Task: estimate the DFT-LDA result for LiZnAuSn (F-43m) (at 3 GPa).
Answer: density of states N(E) averaged over approximately E_F ± 0.2 eV 0.211 states/eV per atom and mean Fermi velocity ⟨v_F⟩ 11.04 10⁵ m/s

Q: What does r2SCAN meta-GGA give for KScZr2O6 (Amm2)?
A: The volume per atom is 14.1 Å³/atom.

Q: What does DFT-LDA give for β-MgCl2 (+1% (0001) biaxial strain)?
A: The CBM effective mass is 0.35 m₀.

Q: What does TPSS give for LiInO2 (P63/mmc) (remark: doubtful: it includes the strain energy of another functional's geometry)?
A: The total energy with respect to the P4/mmm structure is -251.6 meV per atom.

Q: What does SevenNet-0 (machine-learned potential) give for Li2Fe2PAs (P4mm)?
A: The K_0 is 59 GPa.

Task: estimate the DFT (PBEsol) result for BaSrZn2O2S2 (Amm2) (-2.25% equibiaxial strain in (001), other strain components zero).
Answer: calculated minimum vertical band gap 2.501 eV

Task: estimate the DFT-LDA result for AuCu5Cl6 (R3) (remark: doubtful: it relaxed to a cell whose proportions differ from the given one's by over 8%).
Answer: directional harmonic mean hole mass ⟨1/m_h*⟩⁻¹ 1.647 m₀

Task: estimate the DFT (PBEsol) result for Cu4BiAs3S4 (Pm) (+1.6% (001) biaxial strain).
Answer: calculated E_g 0.00 eV

In experiments on SrIBr (Pnma) at ambient pressure, the optical gap is 5.7 eV (78 K).
Q: What does HSE06+D3(BJ) give for SrIBr (P4/nmm) (at 1 GPa)?
A: The calculated minimum vertical band gap is 4.170 eV.

Task: estimate the DFT (PBEsol) result for Sr2TiRuO6 (P4/mmm) (+0.8% (001) biaxial strain).
Answer: cell parameter a 3.915 Å, c-axis lattice parameter 7.804 Å, density ρ 5.833 g/cc, ⟨d_NN⟩ 2.103 Å, shortest O–neighbor distance in the first coordination shell 1.923 Å and maximum distance from O to its first-shell neighbors 1.979 Å

Task: estimate the SCAN result for wurtzite GaSb (P63mc).
Answer: volume per atom 28.6 Å³/atom

Task: estimate the PET-OMat-S (machine-learned potential) result for ThPt2Ge2 (P4/nmm) (-1% (001) biaxial strain).
Answer: ΔE vs. the undeformed cell 1.391 meV per atom and average in-plane stress (tensile positive) -1.130 GPa

Task: estimate the r2SCAN meta-GGA result for TiGe (P63/mmc).
Answer: volume per atom 21.4 Å³/atom

Q: What does PBE+rVV10L give for RuFe (Cm) (+1% biaxial strain in the (001) plane, other dimensions held) (remark: doubtful)?
A: The density of states N(E) averaged over approximately E_F ± 0.2 eV is 1.495 states/eV per atom.

Task: estimate the PW91 result for Mg3Zn5O8 (Pm) (+2% uniaxial strain along [001], other dimensions held).
Answer: CBM effective mass 0.24 m₀

Task: estimate the r2SCAN meta-GGA result for Zn6S4SeTe (P3m1).
Answer: ΔH_f -0.85 eV/atom

Task: estimate the PW91 result for HfSnO4 (P-4m2).
Answer: ΔH_f -2.48 eV/atom

Experimentally, Fe (Im-3m) has a C12 of 134.7 GPa (bcc, single crystal, 298 K) and a C44 of 114 GPa (single crystal, 300 K).
Task: estimate the DFT (PBEsol) result for bcc Fe (Im-3m) (remark: doubtful).
Answer: elastic modulus C12 171.0 GPa and elastic modulus C44 124.0 GPa

Q: What does MACE-MPA-0 (machine-learned potential) give for In3GaN4 (Pm)?
A: The ΔH_f is -0.08 eV/atom.

Task: estimate the DFT (PBEsol) result for CaF2-type CoSi2 (-1.5% (001) biaxial strain) (remark: doubtful).
Answer: average in-plane stress (tensile positive) -2.987 GPa

In the lab, PbO2 (P42/mnm) shows a volume of 13.88 Å³/atom (diffraction).
Q: What does DFT-LDA give for plattnerite (PbO2)?
A: The volume per atom is 13.7 Å³/atom.

Q: What does r2SCAN meta-GGA give for a nanosheet of WMoS3Se (uniaxially strained in-plane by +0.8%, normal to a shortest lattice vector)?
A: The in-plane lateral strain is -0.176 %.

Task: estimate the PET-OMat-S (machine-learned potential) result for Ga5AlN6 (P31m) (+3% (0001) biaxial strain).
Answer: ΔE vs. the undeformed cell 25.19 meV per atom and average in-plane stress (tensile positive) 10.86 GPa

Q: What does Stillinger-Weber (force field) give for Cd2Zn4S3Te3 (Cm) (+3% (001) biaxial strain)?
A: The volume per atom is 26.3 Å³/atom.

Task: estimate the DFT (PBEsol) result for TiPd2Mg (P4/mmm) (at the lattice parameters of TiPd2Zn) (remark: doubtful: the k-mesh, or the interpolation on it, may be too coarse).
Answer: density of states N(E) averaged over approximately E_F ± 0.2 eV 0.870 states/eV per atom and mean Fermi velocity ⟨v_F⟩ 3.045 10⁵ m/s

Task: estimate the MACE-MPA-0 (machine-learned potential) result for FeCoPdNi (Pmmm) (-1% [100] uniaxial strain).
Answer: volume per atom 12.5 Å³/atom

Task: estimate the DFT (PBEsol) result for LiMg (P4/mmm).
Answer: calculated E_g 0.00 eV

Task: estimate the HSE06@PBE result for a nanosheet of HfSSe (in-plane ε_xx = ε_yy = +0.8%).
Answer: CBM depth below vacuum 4.71 eV

Q: What does DFT (PBE) give for Tb2CoAl (P6_3cm)?
A: The volume per atom is 21.2 Å³/atom.

Q: What does DFT (PBE) give for CoPtGeSi (Pm) (-0.75% (001) biaxial strain)?
A: The maximum distance from Ge to its first-shell neighbors is 2.840 Å and the out-of-plane strain ε_⊥ for the (001) orientation is 0.750 %.

Task: estimate the DFT (PBEsol) result for β-CuSe (+1.6% equibiaxial strain in (001), other strain components zero).
Answer: density of states N(E) averaged over approximately E_F ± 0.4 eV 0.385 states/eV per atom and ΔE vs. the undeformed cell 5.256 meV per atom

Q: What does PET-OMat-S (machine-learned potential) give for spinel CdIn2O4 (+0.75% (110) biaxial strain)?
A: The ΔE vs. the undeformed cell is 1.022 meV per atom and the average in-plane stress (tensile positive) is 1.489 GPa.